crystal & space group & system & expt. & functional & remark & result \\
\hline
MoWTe$_4$ & - & bromine at the tellurium position (next to 2 Mo and 1 W) in a sheet, x_Br = 6.25% & - & HSE06 & - & calculated widest gap in the density of states around E$_F$ 1.227 eV; calculated ε(lowest unoccupied) − ε(highest occupied) 0.000 eV \\
RuTiGe & - & film with its surfaces parallel to the (001) planes, around 12 Å in thickness, indices relative to the ordered structure's axes & - & LDA & - & E$_{vac}$ − E$_F$ 4.09 eV \\
rhombohedral InAuTe$_2$ & R3m, no. 160 & arsenic at the tellurium position (next to 3 Au and 1 In), substituted fraction x = 1/14 & - & r2SCAN & - & substitution energy 0.03 eV \\
zinc-blende SiGe & F-43m & (110) surface, 4.0 Å film, hydrogen-capped & - & PBE0@PBE & - & calculated min. direct gap 3.611 eV \\
trigonal GaInPSb & P3m1, no. 156 & tin at the gallium position (next to 4 P), x_Sn = 12.5% & - & HSE06 & doubtful & net spin magnetisation per cell 0.005 μ_B; largest on-site spin moment 0.017 μ_B \\
Mg2Cd & Cmcm & (001) surface, 10.1 Å film & - & PBE & - & E$_{vac}$ − E$_F$ 3.80 eV \\
δ-tungsten mononitride & - & (11$\bar{2}$0) slab, d$_{slab}$ = 5.7 Å & - & PBEsol & - & density of states within about 0.2 eV of the Fermi energy 0.333 states/eV per atom \\
trigonal Ga$_2$TlLa$_3$Mg$_3$ & P3, no. 143 & neutral gallium vacancy (next to 3 La and 6 Mg), 27-atom simulation cell, with respect to the elemental phases & - & PBE & - & defect formation energy 2.09 eV \\
Cu3Sn & P63/mmc & neutral Cu vacancy, 24-atom cell & - & r2SCAN & - & average outward movement of the atoms coordinating the defect site -0.022 Å; maximum atomic displacement in the host lattice 0.100 Å \\
tetragonal Al$_4$GaP$_5$ & I$\bar{4}$, no. 82 & - & - & PET-OMat-S (machine-learned potential) & - & formation energy per atom -0.59 eV atom⁻¹ \\
w-boron nitride & P6$_3$mc, no. 186 & (10$\bar{1}$0) slab, d$_{slab}$ = 11.1 Å & - & PBE & - & mean distance to the closest neighbouring atom 1.515 Å; slab thickness between the outermost nuclei 9.474 Å; minimum distance between any two atoms 1.393 Å \\
In2PSb & R3m & (11-20) surface, 8.9 Å film & - & revPBE+D3(BJ) & - & electron affinity χ 3.87 eV \\
monoclinic GaIn$_3$N$_4$ & Cm, no. 8 & (010) slab, d$_{slab}$ = 6.9 Å & - & optB88-vdW & doubtful: it includes the strain energy of another functional's geometry & E$_{surf}$ 1.51 J m-2 \\
BaTi2As2O & P4/mmm & Cl substituting for O, 1 in 4 & - & PBEsol & - & a-axis lattice constant 4.082 Å; c 7.210 Å; mean distance between the dopant and its 4 nearest neighbours 2.357 Å; atomic volume change ΔΩ/Ω$_0$ 3.398 % \\
face-centered cubic palladium & - & - & a = 3.89 Å (fcc, 298 K) & PBE & - & a-axis lattice constant 3.939 Å \\
antifluorite K2Se & Fm-3m & (111) surface, 17.2 Å film & - & PBE & - & ionization potential (IP) 3.36 eV \\
monoclinic PdPtGe$_2$ & P2$_1$/m, no. 11 & (010) slab, d$_{slab}$ = 5.5 Å & - & PBE & doubtful: it includes the strain energy of another functional's geometry & E$_{surf}$ 1.14 J m-2 \\
B-tantala & - & neutral tantalum vacancy, supercell of 28 atoms, under tantalum-rich conditions & - & PBEsol & - & defect formation energy 13.31 eV \\
TiSnSe4 & P2/m & - & - & r²SCAN+rVV10 & - & density of states within about 0.2 eV of the Fermi energy 0.239 states/eV per atom \\
Al$_2$Cu$_2$Pt & - & film with its surfaces parallel to the (001) planes, t$_{film}$ ≈ 13 Å, surface ∥ parent {110}_tet, Ni replacing the outermost Cu & - & PBE+rVV10L & - & calculated band-gap energy 0.00 eV \\
trigonal Hg$_3$Cd$_3$S$_3$Te$_2$Se & P31m, no. 157 & - & - & PBE & - & maximum phonon frequency at Γ (simulation cell) 234.8 cm-1; excess enthalpy over a mechanical mixture of P3m1 CdHgSSe and P3m1 CdHgSTe -0.440 meV atom⁻¹ \\
monoclinic GaIn$_3$S$_4$ & Cm, no. 8 & two-dimensional (2D) nanosheet, 2 monolayers & - & SCAN & doubtful & ionization potential (IP) 6.50 eV \\
monoclinic ZnHg$_3$Se$_2$TeS & Pm, no. 6 & - & - & HSE03 & doubtful: it includes the strain energy of another functional's geometry & excess enthalpy over a mechanical mixture of Pm Hg$_3$ZnSe$_2$Te$_2$ and Pm Hg$_3$ZnSe$_2$S$_2$ 18.02 meV atom⁻¹ \\
monoclinic GaAlTaScSi$_2$ & C2, no. 5 & - & - & SCAN & doubtful: it includes the strain energy of another functional's geometry & excess enthalpy over a mechanical mixture of C2 ScTaGa$_2$Si$_2$ and C2 ScTaAl$_2$Si$_2$ 2.324 meV atom⁻¹ \\
rhombohedral TiNiCl$_6$ & R3, no. 146 & - & - & MACE-MPA-0+D3(BJ) (machine-learned potential) & without LO-TO splitting & ω$_{max}$(Γ) 317 cm-1 \\
CrN & P-6m2 & (11-20) surface, 5.4 Å film & - & r²SCAN+rVV10 & - & density of states within about 0.2 eV of the Fermi energy 0.730 states/eV per atom \\
2H-silicon & - & - & band gap = 1.2 eV (4-layer polytype, optical transmission) & LDA & - & calculated band-gap energy 0.43 eV \\
orthorhombic Ti$_2$CTeSe & Cmcm, no. 63 & - & - & rev-vdW-DF2 & - & ρ 4.916 g/cm³; mean distance to the closest neighbouring atom 2.337 Å; a-axis lattice constant 5.817 Å; lattice constant b 12.50 Å; c 5.839 Å; avg. distance from Te to its 4 NNs 2.857 Å \\
orthorhombic TaTiSi$_4$ & Amm2, no. 38 & (010) slab, d$_{slab}$ = 7.1 Å & - & PBE & doubtful: it includes the strain energy of another functional's geometry & E$_{surf}$ 1.78 J m-2 \\
hexagonal magnesium tin nitride & P$\bar{6}$m2, no. 187 & - & - & PET-OMAD-S (machine-learned potential) & - & V/N 13.0 Å^3/atom \\
trigonal AgAu$_2$ & P$\bar{3}$m1, no. 164 & (0001) slab, d$_{slab}$ = 21.1 Å & - & r2SCAN & - & E$_{surf}$ 0.74 J m-2 \\
Ba2SrTi3O9 & P4mm & neutral Li interstitial, 30-atom cell, from the pure elements & - & MACE-MPA-0 (machine-learned potential) & - & defect formation energy 0.66 eV \\